First-principles data

- Ag2Cu4Pt in Imm2, +2.4% uniaxial strain along [100]: PET-OMAD-S (machine-learned potential) average volume per atom 13.5 Å³/atom
- Ti2ZnGa in P4/mmm, under biaxial strain of +1.2% in the (001) plane: PET-OMat-S (machine-learned potential) average volume per atom 15.7 Å³/atom
- SnReS2Se2 in P-3m1: rev-vdW-DF2 average volume per atom 21.6 Å³/atom
- Y5S7 in C2/m: DFT-PBEsol average volume per atom 22.1 Å³/atom
- CaIn3 in Pm-3m: PET-MAD-S 1.6 (machine-learned potential) average volume per atom 25.6 Å³/atom
- Nb3Au in Pm-3n: BEEF-vdW average volume per atom 18.1 Å³/atom; vs measured: volume 17.73 Å³/atom (diffraction)
- NbRh2Cu3Al2 in P3m1: DFT-r2SCAN average volume per atom 14.4 Å³/atom
- MgZnPI in Pmm2: DFT-r2SCAN average volume per atom 27.9 Å³/atom
- Zr6CrSb2 in P-62m: DFT-HSE06 average volume per atom 21.3 Å³/atom
- In4Ga2P3As3 in P3m1: DFT-r2SCAN average volume per atom 25.2 Å³/atom
- SiO2 in P6322, uniaxially strained by -3% along [1-100]: DFT-PBEsol (remark: doubtful: the cell's symmetry or starting geometry may have kept it from a lower structure) average volume per atom 15.5 Å³/atom; vs measured: unstrained SiO2 (P3221): volume 12.57 Å³/atom (diffraction)
- Cs2SnCl4I2 in I4/mmm: DFT-r2SCAN average volume per atom 36.6 Å³/atom